{"compound": "stage-1 rubidium graphite", "measured": "formation enthalpy = -47.8 kJ/mol, or -0.055 eV/atom", "method": "PBE0", "E_form [eV/atom]": -0.03}
{"compound": "Ti2Ga", "space_group": "P6_3/mmc", "measured": "formation enthalpy = -117 kJ/mol, or -0.404 eV per atom (give or take 0.015, by high-temperature direct synthesis calorimetry)", "method": "revTPSS", "E_form [eV/atom]": -0.47}
{"compound": "hydrophilite (calcium chloride)", "measured": "formation enthalpy = -795.7 kJ/mol (298 K, experimental value from the JANAF tables)", "method": "B3LYP", "E_form [eV/atom]": -2.69}
{"compound": "lithium oxide", "space_group": "Fm-3m", "measured": "formation enthalpy = -142.4 kcal/mol (fluorite type, 298 K)", "method": "LAK", "E_form [eV/atom]": -1.98}
{"compound": "CsDyZnTe3", "space_group": "Cmcm", "method": "revPBE+D3", "E_form [eV/atom]": -1.04}
{"compound": "B20 PtAl", "measured": "formation enthalpy = -47.95 kcal/mol (298 K)", "method": "r²SCAN+rVV10", "E_form [eV/atom]": -1.09}
{"compound": "vanadium aluminum carbide MAX phase", "space_group": "P6_3/mmc", "measured": "formation enthalpy = -188.3 kJ/mol, or -0.4879 eV/atom (298 K, from measured equilibrium temperature)", "method": "BEEF-vdW", "E_form [eV/atom]": -0.50}
{"compound": "orthorhombic barium hydride", "measured": "formation enthalpy = -171.2 kJ/mol, or -0.5915 eV/atom (298 K)", "method": "LDA", "E_form [eV/atom]": -0.65}
{"compound": "ScF3", "space_group": "Pm-3m", "measured": "formation enthalpy = -1612 kJ/mol", "method": "vdW-DF-cx", "E_form [eV/atom]": -4.02}
{"compound": "perovskite YTiO3", "space_group": "Pnma", "method": "HSE06+D3", "E_form [eV/atom]": -3.51}
{"compound": "L21 Rh2MnSn", "method": "PBEsol", "E_form [eV/atom]": -0.38}
{"compound": "c-boron nitride", "measured": "formation enthalpy = -266.8 kJ/mol (cubic (c-BN), 298 K, fluorine combustion calorimetry)", "method": "PBE", "E_form [eV/atom]": -1.17}
{"compound": "Ga2Sn2S5", "space_group": "Pna2_1", "method": "PBE", "E_form [eV/atom]": -0.59}
{"compound": "cesium carbonate", "space_group": "P2_1/c", "measured": "formation enthalpy = -1139.7 kJ/mol (298 K)", "method": "revPBE", "E_form [eV/atom]": -1.63}
{"compound": "sodium beta-alumina", "space_group": "P6_3/mmc", "method": "r²SCAN0", "E_form [eV/atom]": -3.30}
{"compound": "manganese germanium diphosphide", "space_group": "I-42d", "method": "PBE", "E_form [eV/atom]": -0.10}
{"compound": "trippkeite copper(II) metaarsenite", "method": "vdW-DF3-opt2", "E_form [eV/atom]": -1.10}
{"compound": "NaBaP3O9", "space_group": "P212121", "method": "revPBE", "E_form [eV/atom]": -2.29}
{"compound": "CsYHgSe3", "space_group": "Cmcm", "method": "r²SCAN+D3", "E_form [eV/atom]": -1.47}
{"compound": "orthorhombic germanium selenide", "measured": "formation enthalpy = -50.3 kJ/mol (298.15 K)", "method": "r2SCAN", "E_form [eV/atom]": -0.20}
{"compound": "A15 Cr3Ga", "measured": "formation enthalpy = -47.1 kJ/mol (give or take 0.019, by high-temperature direct synthesis calorimetry)", "method": "rVV10", "E_form [eV/atom]": 0.00}
{"compound": "α-manganese sulfide", "measured": "formation enthalpy = -51.2 kcal/mol (α, 298 K)", "method": "r²SCAN+D4", "E_form [eV/atom]": -1.13}
{"compound": "calcite calcium carbonate", "measured": "formation enthalpy = -1206 kJ/mol (calcite, 298 K)", "method": "vdW-DF2", "E_form [eV/atom]": -2.47}
{"compound": "lanthanum tetraboride", "space_group": "P4/mbm", "method": "r²SCAN+D3", "E_form [eV/atom]": -0.64}
{"compound": "cubic Laves phase ScIr2", "measured": "formation enthalpy = -198.9 kJ/mol (powder, direct synthesis calorimetry)", "method": "PBEsol", "E_form [eV/atom]": -0.73}
{"compound": "AlB2-type thorium disilicide", "measured": "formation enthalpy = -174.1 kJ/mol, or -0.6015 eV/atom (hexagonal, 298 K)", "method": "r²SCAN+rVV10, corrected for spin-orbit coupling", "E_form [eV/atom]": -0.65}
{"compound": "RhSn2", "space_group": "I4/mcm", "method": "LDA", "E_form [eV/atom]": -0.44}
{"compound": "orthopyroxene-type manganese metagermanate", "method": "SCAN", "E_form [eV/atom]": -1.84}
{"compound": "α-titanium silicon carbide", "method": "SCAN", "E_form [eV/atom]": -0.93}
{"compound": "FeB-type titanium monoboride", "measured": "formation enthalpy = -160.25 kJ/mol, or -0.83044 eV/atom (298 K)", "method": "PET-MAD (a learned potential that was trained on r²SCAN), at its own relaxed structure and not DFT's", "E_form [eV/atom]": -0.92}
{"compound": "K3SmGa3B12S12I", "space_group": "P6322", "method": "PBE", "E_form [eV/atom]": -0.82}
{"compound": "CsBi3Se5", "space_group": "Pnma", "method": "rVV10", "E_form [eV/atom]": -0.59}